Simulation summary

Cd1 O6 Sb2 (P3̄1m)
functional: r2SCAN
shear modulus μ: 54 GPa
modulus of elasticity: 143 GPa

Ge1 S3 Tl2 (P1̄)
functional: r²SCAN+rVV10
volume per atom: 26.4 Å^3/atom

Cl6 Cs2 Cu1 Mn1 (C2/m)
functional: r²SCANh
calculated minimum vertical gap between the valence and conduction bands: 1.43 eV
mass per unit volume: 3.51 g/cc
energy above the lowest-energy combination of other phases: 6 meV per atom

Fe2N (P-1)
functional: r2SCAN
maximum local magnetic moment: 2.90 Bohr magnetons
saturation magnetic polarisation J_s: 1.19 T
Fermi-level spin polarization magnitude: 33 %
FM stabilisation energy against the most favourable competing order: -45.9 meV per magnetic atom
experimental value: Fe2N (Pbcn): ordered moment = 0.06 μB (for Fe, average moment per Fe); Fe2N (ζ, Pbcn): saturation moment per atom = 0.033 μB

Ni(NH₃)₂C₂O₄ (C2/c)
functional: r²SCAN+rVV10
mass per unit volume: 2.04 g/cc
energy above the lowest-energy combination of other phases: 36 meV per atom
E_coh: 4.51 eV atom⁻¹

Co4 Fe1 Pr1(112̄0) surface (P6̄m2)
functional: r2SCAN
surface energy σ: 1.83 J/m2

Cu1 O3 Si1 (Pmma)
functional: r²SCAN+U+rVV10
remark: with a gain too small to trust
modulation period of the spiral spin structure: 16 angstrom
deviation from collinearity of the nearest mutually rotated spins in the spin spiral: 64 deg
spin rotation per unit length along the spiral propagation direction: 227 ° per nm

brizziite (NaSbO₃)
functional: r2SCAN
shear modulus μ: 41.9 GPa
modulus of elasticity: 108 GPa

N2 Sr1 Zn2 (P3̄m1)
functional: r2SCAN
volume per atom: 13.4 Å^3/atom

Cu1 In1 Mg1 Te3 (I4̄2d)
functional: r²SCAN+rVV10
ΔH_f: -0.55 eV atom⁻¹

Ge1 Si1 Th3(021) surface (Cmmm)
functional: r2SCAN
WF: 3.57 eV

AgMg2AlSe4 (Pmn21)
functional: DD-r²SCANH with spin-orbit coupling
calculated band gap: 3.65 eV

Na1 Nb6 Se8(123̄0) surface (P3̄)
functional: r2SCAN
surface energy σ: 0.83 J/m2

F6 Pb1 Zn1(112̄6) surface (R3̄)
functional: r2SCAN
remark: perhaps lowered by a distortion
surface energy σ: 0.50 J/m2

S1 Sc2 Se2 (C2/m)
functional: HSE06
calculated band gap: 1.45 eV

Nb5Si3 (P63/mcm), (0001) surface
functional: r2SCAN
WF: 3.61 eV

Al4 Ca1 Fe1(102) surface (Pmma)
functional: r2SCAN
WF: 3.70 eV

Cr3 N1 Ta3 (Fd3̄m)
functional: r2SCAN
maximum local magnetic moment: 0.78 Bohr magnetons
saturation magnetic polarisation J_s: 0.09 T
Fermi-level spin polarization magnitude: 54 %

Cu2 I6 Tc1(001) surface (P2₁/c)
functional: r2SCAN
surface energy σ: 0.04 J/m2

Cu2Hg3P10 (R3m)
functional: r2SCAN
mass per unit volume: 5.91 g/cc
energy above the lowest-energy combination of other phases: 8 meV per atom
E_coh: 2.96 eV atom⁻¹

FeB-type TiSi
functional: r2SCAN
volume per atom: 14.7 Å^3/atom

Pd3 Th1 (Pm3̄m)
functional: HSE06
calculated band gap: 0.00 eV

YCo6Ga6 (Immm)
functional: r2SCAN
volume per atom: 13.8 Å^3/atom

Ho3 Ni2 Si3 (Cmcm)
functional: r2SCAN
volume per atom: 17.8 Å^3/atom